PBEsol gives GaInAs2 (P3m1) (+0.8% equibiaxial strain in (10-10)) an energy difference ΔE with respect to the unstrained lattice of 1.039 meV/atom and a mean in-plane stress (negative in compression) of 0.911 GPa. HSE06 predicts that wurtzite CdS (P63mc) has a unit cell dimension a of 4.173 angstrom, a c-axis length of 6.780 angstrom, a density ρ of 4.693 g/cm^3, an average nearest-neighbor distance of 2.550 angstrom, a d_min(S–first shell) of 2.550 angstrom and a maximum first-shell S–neighbour separation r_max of 2.556 angstrom. When it is measured, a = 4.14, c = 6.71 Å (wurtzite, 300 K) and the density is 4.84 g/cm³ (wurtzite). vdW-DF3-opt2 gives InRu5Hf4 (P4/mmm) an electronic density of states near the Fermi level (within about 0.2 eV) of 0.238 states/eV per atom. r²SCAN gives Sc3C2 (R-3m) (at 15 gigapascals) a calculated Eg of 0.00 eV. PBEsol predicts that CaInLaTe3 (Cmcm) has an electron band mass of 0.30 m₀. rMS-RPBEl predicts that Ni2LaN4 (I41/a) has an electronic density of states near the Fermi level (within about 0.4 eV) of 0.884 states/eV per atom. PBEsol predicts that Cd6S5Se (R3m) (at 0.5 gigapascals) has an electron band mass of 0.10 m₀. LDA gives GeBi2Te4 (R-3m) (+2% biaxial strain in the (10-10) plane) a calculated Eg of 0.67 eV. Experiment gives unstrained GeBi2Te4 (R-3m) a band gap of 0.23 eV. r²SCAN gives hexagonal close-packed Al (strained +1.8% in shear between [0001] and [11-20]) an electronic density of states near the Fermi level (within about 0.2 eV) of 0.388 states/eV per atom and an avg. Fermi velocity vF of 14.97 10⁵ m/s. WC gives CrGaB2O6 (R-3) a heat of formation of -2.21 eV per atom. PET-OMAD-S (machine-learned potential) predicts that CsCuF6 (R-3) has an average volume per atom of 16.5 Å^3/atom. PET-OMAD-S (machine-learned potential) predicts that TaN (P-62m) has an average volume per atom of 11.2 Å^3/atom. Experimentally, TaN (P-62m) has a volume of 11.34 Å³/atom (diffraction). HSE06 predicts that Cr9W4 (R-3m) (-1.6% equibiaxial strain in (0001)) has an average volume per atom of 12.4 Å^3/atom. RPA@r2SCAN gives AuRuZr4 (P4/mmm) a heat of formation of -0.42 eV per atom. GW (G0W0@r2SCAN) gives Ga3InBP5 (R3m) (-2.25% equibiaxial strain in (11-20)) (remark: doubtful: the result may owe much to the strain of another method's geometry) a calculated Eg of 0.76 eV. GW (G0W0@HSE06) gives CaO a calculated smallest direct gap of 7.121 eV. When it is measured, the smallest direct gap is 6.88 eV (NaCl structure, 2 K, at X).